Crystal; Space group; experiment; Functional; Result
1T-zirconium disulfide; -; bulk modulus = 32.7 GPa (powder, synchrotron XRD without pressure medium); r2SCAN+rVV10; bulk modulus B_0 38 GPa
Sr4NpN4; C2/m; -; r2SCAN+rVV10 shifted to the HSE06 gap; "theoretical absorption onset energy minus bandgap 0.64 eV; photon energy hν at the 10 per micron onset of direct absorption 0.89 eV; α_direct at λ = 589 nm 15 per μm; limiting efficiency of a 0.5-micrometre-thick solar cell based on the direct absorption spectrum 0.2 %"